Calculated properties

| Formula | Symmetry | System | experimental value | Method | Remark | Result |
|---|---|---|---|---|---|---|
| černýite (Cu2CdSnS4) | - | under 1.5 GPa | - | hybrid DFT (HSE06) | without LO-TO splitting | top optical phonon 366 cm-1 |
| In6AlAs6Sb | #160 | - | - | DFT (PBEsol) | without LO-TO splitting | top optical phonon 304 cm-1 |
| CsAlSeS | #40 | uniaxial strain ∥ [001]: -0.5% | - | DFT (r2SCAN) | - | energy relative to the unstrained cell 0.030 meV/atom; uniaxial stress, positive in tension -0.053 GPa |
| LiRuCl6 | #148 | - | - | hybrid DFT (HSE06) | not the ground state; without LO-TO splitting | top optical phonon 359 cm-1 |
| Mg4ZnO5 | I4/mmm | at 6 GPa | - | hybrid DFT (HSE06) | - | calculated band gap 4.86 eV |
| MgGeF6 | #225 | - | - | PET-MAD-S 1.6 (machine-learned potential) | - | bulk modulus 88 GPa |
| rhombohedral S | - | under 0.5 GPa | S (R-3) at ambient pressure: highest zone-centre phonon 471 cm⁻¹ (183 K, Raman) | vdW-DF3-opt1 | without LO-TO splitting | top optical phonon 434 cm-1 |
| NbMo7 | #65 | - | - | PET-OMAD-S (machine-learned potential) | - | volume 15.6 Å³/atom |
| Ba2Lu2AgAuSe2Te4 | #38 | - | - | DD-r2SCANH | - | calculated band gap 1.57 eV |
| La2Fe2O3S2 | #139 | - | - | hybrid DFT (HSE06) | - | net moment 0.89 μB/atom |
| Au4Al | #87 | - | - | hybrid DFT (HSE06) | - | density of states within about 0.4 eV of the Fermi level 0.248 states/eV per atom |
| CrHfAs2 | #164 | (0001) in-plane biaxial strain of +2%, no out-of-plane cell relaxation | - | r2SCAN+SOC | - | density of states within about 0.4 eV of the Fermi level 0.458 states/eV per atom; largest spin moment on one atom 3.340 μB; largest orbital moment on one atom, in size 0.017 μB |
| LiScRhSb | #216 | - | - | DFT (PBEsol) | - | static permittivity 27.6 |
| CsScCdCl6 | #149 | - | - | GW (G₀W₀@r2SCAN) | - | calculated smallest direct gap 6.997 eV |
| Nb6InSn | #200 | uniaxial strain ∥ [001]: +2% | - | hybrid DFT (HSE06) | - | density of states within about 0.2 eV of the Fermi level 1.012 states/eV per atom |
| LaNbO4 | #88 | +0.8% isotropic strain within the (001) plane | unstrained LaNbO4 (monoclinic fergusonite, C2/c): highest zone-centre phonon 803.4 cm⁻¹ (powder, 300 K, Raman spectroscopy) | DFT (r2SCAN) | without LO-TO splitting | top optical phonon 802 cm-1 |
| ordered Al2Se1.5S1.5 | #8 | uniaxial strain ∥ [001]: -0.5% | - | HSE06+D3(BJ) | - | lowest optical phonon at the zone centre (negative if imaginary) 54.58 cm⁻¹ |
| MgCdZn2S4 | #8 | +2.4% isotropic strain within the (001) plane | - | hybrid DFT (HSE06) | - | calculated smallest direct gap 2.963 eV |
| AgInTe2 | I-42m | - | AgInTe2 (I-42d): smallest direct gap 1.12 eV (300 K, absorption) | evGW0@r2SCAN | - | calculated smallest direct gap 1.974 eV |
| SrMg2F6 | #162 | - | - | DFT-LDA | - | elastic Debye temperature 438.8 K |
| LiCa4Ga3N6 | #229 | - | - | DFT (PBEsol) | without LO-TO splitting | top optical phonon 946 cm-1 |
| MgAu2ZnSn | P3m1 | on the lattice of MgAu2ZnAl | - | DFT (PBEsol) | without LO-TO splitting | top optical phonon 310 cm-1 |
| NaAgS | #67 | - | - | PET-MAD-S 1.6+D3(BJ) (machine-learned potential) | doubtful: it relaxed to a cell whose proportions differ from the given one's by over 8% | shear modulus (Hill average) 9.41 GPa; Young's modulus (Hill average) 25.74 GPa; Poisson's ratio (Hill average) 0.367; longitudinal speed of sound in a polycrystal 3.393 km/s; transverse speed of sound in a polycrystal 1.554 km/s; elastic Debye temperature 183.0 K |
| NiCu2Sn2 | #187 | under +1.2% shear between [1-100] and [0001] | - | DFT (r2SCAN) | - | mean distance to the nearest neighbour 2.507 Å; shortest distance from Cu to its first shell of neighbours 2.518 Å; longest distance from Cu to its first shell of neighbours 2.803 Å |